Simulation summary

Q: What does DFT (PBEsol) give for Ga6As5Sb in No. 156?
A: The bulk elastic modulus is 65 GPa.

Task: estimate the DFT (PBEsol) result for D024 TiPt3 in No. 194 (+2% isotropic strain within the (0001) plane).
Answer: volume 15 Å^3/atom
Experiment gives unstrained TiPt3 (P-3m1) a volume of 14.61 Å³/atom (diffraction).

Q: What does HSEsol give for Mg2Ru3O8 in No. 12?
A: The highest spin magnetic moment among all atomic sites is 1.331 μ_B.

Task: estimate the GFN1-xTB (tight binding) result for Mo2W2S7Te in No. 156 (remark: doubtful).
Answer: electron effective mass m* 0.59 m0

Task: estimate the TASK result for Nb4Co3Ni3Cu2 in No. 6 (+1.6% isotropic strain within the (001) plane).
Answer: electronic density of states near the Fermi level (within about 0.4 eV) 1.183 states/eV per atom

Q: What does DFT (PBEsol) give for copper germanium sulfide (Cu2GeS3) in No. 44 (pressurized to 5 GPa)?
A: The electronic density of states near the Fermi level (within about 0.2 eV) is 0.080 states/eV per atom.

Q: What does GLLB-SC give for Ba2SnTe3 in No. 15?
A: The calculated VBM–CBM gap is 2.9 eV.

Q: What does DFT (r2SCAN) give for VTa2Se4 in No. 12?
A: The net spin moment is 0.3 μB/atom.

Task: estimate the DFT (PBEsol) result for BaAlGeH in No. 156 (ε_[0001] = +1.5%, uniaxial).
Answer: volume 21 Å^3/atom
Experiment gives unstrained BaAlGeH (P3m1) a volume of 21.32 Å³/atom (300 K, diffraction).

Task: estimate the hybrid DFT (HSE06) result for CaMg2CdTe3Se in Cmcm.
Answer: volume 27 Å^3/atom

Q: What does MACE-MPA-0 (machine-learned potential) give for AgCu2AsSe4 in No. 111 (remark: without LO-TO splitting)?
A: The top zone-centre optical mode is 207 1/cm.

Task: estimate the PET-OMat-S (machine-learned potential) result for Cr2Te in No. 63 (remark: doubtful: it relaxed to a cell whose proportions differ from the given one's by over 8%).
Answer: volume 20 Å^3/atom

Q: What does hybrid DFT (HSE06) give for RaIrPdSe6 in No. 187 (remark: doubtful: it includes the strain energy of another functional's geometry)?
A: The ΔHf is -0.4 eV/atom.

Task: estimate the DFT (PBEsol) result for La4Al2O in No. 139 (fixed La4In2O cell).
Answer: electronic density of states near the Fermi level (within about 0.2 eV) 0.965 states/eV per atom, Voigt–Reuss–Hill shear modulus 18.30 GPa, polycrystalline Young's modulus (Hill) 48.57 GPa, elastic constant C11 98.53 GPa, elastic constant C12 30.58 GPa and elastic constant C13 31.71 GPa

Q: What does DFT (r2SCAN) give for Cd8SSe7 in No. 156?
A: The a is 4.321 Å, the lattice constant c is 28.19 Å, the ρ is 5.408 g/cc and the average nearest-neighbor distance ⟨dNN⟩ is 2.635 Å.

Q: What does DFT (r2SCAN) give for MgSc3Ni2 in No. 123?
A: The electronic density of states near the Fermi level (within about 0.2 eV) is 0.721 states/eV per atom.

Task: estimate the PET-OMat-S (machine-learned potential) result for CrNi3S4 in No. 215.
Answer: Voigt–Reuss–Hill shear modulus 26.88 GPa, polycrystalline Young's modulus (Hill) 70.40 GPa, elastic constant C11 121.1 GPa, elastic constant C12 31.87 GPa, elastic constant C44 18.91 GPa and ν_VRH 0.310

Q: What does MACE-MPA-0 (machine-learned potential) give for Li3CrO3H3 in R3?
A: The lowest zone-centre optic mode frequency (negative when imaginary) is -359.3 1/cm.

Task: estimate the MACE-MPA-0 (machine-learned potential) result for HfMo3V2N6 in No. 156.
Answer: volume 10 Å^3/atom

Q: What does DFT (r2SCAN) give for Ti2ZrO6 in P-3m1?
A: The calculated VBM–CBM gap is 2.0 eV.

Q: What does GW (G0W0 from HSE06) give for ZnH12TeO9 in No. 146?
A: The calculated lowest direct bandgap is 7.222 eV.

Q: What does PBEsol+DMFT give for VSi in No. 198?
A: The highest long-lived on-site d-electron moment in the paramagnetic (PM) phase is 0.149 μ_B, the max. d-shell μ_inst is 1.869 μ_B and the quasiparticle mass enhancement 1/Z is 1.246.

Task: estimate the HSE06+D3(BJ) result for Pt2PdSe6 in No. 163 (remark: doubtful: it includes the strain energy of another functional's geometry).
Answer: ΔHf -0.4 eV/atom

Q: What does r²SCAN+D3(BJ) give for C2H7N3O2 in P-1 (+2.4% biaxial strain in the (010) plane)?
A: The calculated lowest direct bandgap is 4.134 eV.

Q: What does DFT (r2SCAN) give for BaSrScRuO6 in F-43m (remark: not the ground state)?
A: The ν_VRH is 0.252, the polycrystalline longitudinal sound velocity is 7.065 km s⁻¹, the S-wave velocity of the polycrystalline material is 4.067 km s⁻¹ and the ΘD (elastic) is 570.0 K.

Q: What does DFT (PBEsol) give for BaZrPd2Sb2 in P-3m1?
A: The electronic density of states near the Fermi level (within about 0.2 eV) is 0.517 states/eV per atom.

Task: estimate the DFT (PBEsol) result for URuGa5 in No. 123.
Answer: volume 18 Å^3/atom

Task: estimate the DFT (PBEsol) result for SrCr4Se8 in R-3m (spins alternating (10-10) planes).
Answer: net spin moment 0.0 μB/atom

Task: estimate the r²SCAN+D3(BJ) result for Hf3ZrS3Se5 in No. 8.
Answer: a 25.16 Å, length of lattice vector b 3.709 Å, lattice constant c 6.419 Å, ρ 6.405 g/cc, average nearest-neighbor distance ⟨dNN⟩ 2.589 Å and β angle of the conventional unit cell 104.7 deg

Q: What does PET-OMat-S (machine-learned potential) give for HfTi2Si3 in No. 2?
A: The volume is 16 Å^3/atom.

Q: What does vdW-DF-cx give for SrVSbO6 in P-1 (P-1 order with 67% unlike pairs) (remark: doubtful: it includes the strain energy of another functional's geometry)?
A: The energy relative to the ordered Cm structure is -7.297 meV/atom.

Q: What does DFT (r2SCAN) give for RbYBiH in R3m?
A: The Voigt–Reuss–Hill shear modulus is 6.63 GPa, the polycrystalline Young's modulus (Hill) is 17.63 GPa, the elastic constant C11 is 28.63 GPa, the elastic constant C12 is 16.00 GPa and the elastic constant C13 is 10.08 GPa.